{"compound": "Zr₃Ti₃GaSb₂", "space_group": "P-62m, No. 189", "method": "r2SCAN meta-GGA", "average DOS within approximately ±0.4 eV of the Fermi level [states/eV per atom]": 0.512}
{"compound": "BaLaCuS₂Se", "space_group": "Cmcm, No. 63", "system": "neutral antisite Cu on the S sublattice, 36-atom cell, chemical potentials of the pure elements", "method": "optB88-vdW", "remark": "doubtful: it includes the strain energy of another functional's geometry", "E_f [eV]": 5.42}
{"compound": "(010) La₂FeCoCGe₂ surface", "space_group": "Cm, No. 8", "system": "d_slab = 6.0 Å", "method": "HSE06 hybrid DFT", "average DOS within approximately ±0.2 eV of the Fermi level [states/eV per atom]": 0.509}
{"compound": "Hf5Sb3", "space_group": "Fmmm", "system": "neutral H interstitial, 32-atom cell, Hf-rich", "method": "DFT (PBEsol)", "E_f [eV]": -0.77}
{"compound": "SrO₂", "space_group": "Immm, No. 71", "measured": "SrO2 (I4/mmm): volume 13.76 Å³/atom (diffraction)", "method": "HSE06 hybrid DFT", "volume per atom [Å^3/atom]": 15.2}
{"compound": "(11-20) Cu₃Al₄ surface", "space_group": "R3m, No. 160", "system": "d_slab = 6.8 Å", "method": "DFT (PBEsol)", "remark": "doubtful", "average DOS within approximately ±0.2 eV of the Fermi level [states/eV per atom]": 0.453}
{"compound": "(110) TaOsSb surface", "space_group": "F-43m, No. 216", "system": "d_slab = 13.1 Å", "method": "HSE06 hybrid DFT", "calculated minimum vertical band gap [eV]": 0.592}
{"compound": "Mg₂SnSiN₄", "space_group": "I-4, No. 82", "system": "Al at the Si position, -1.5% (001) epitaxial strain, dopant fraction 1/4", "method": "DFT (PBEsol)", "substitution energy [eV]": 2.36}
{"compound": "(110) BaSrMgIn surface", "space_group": "F-43m, No. 216", "system": "d_slab = 11.7 Å", "method": "vdW-DF", "E_vac − EF [eV]": 1.04}
{"compound": "BaSr₂V₂O₈", "space_group": "R3m, No. 160", "method": "HSE06 hybrid DFT", "formation energy [eV/atom]": -2.98}
{"compound": "(10-10) DyCuAl surface", "space_group": "P-62m, No. 189", "system": "d_slab = 6.0 Å", "method": "DFT (PBEsol)", "remark": "doubtful", "magnetic moment per atom [μB/atom]": 0.51}
{"compound": "MgPt₂Al", "space_group": "I4/mmm, No. 139", "method": "DFT-LDA", "calculated bandgap [eV]": 0.00}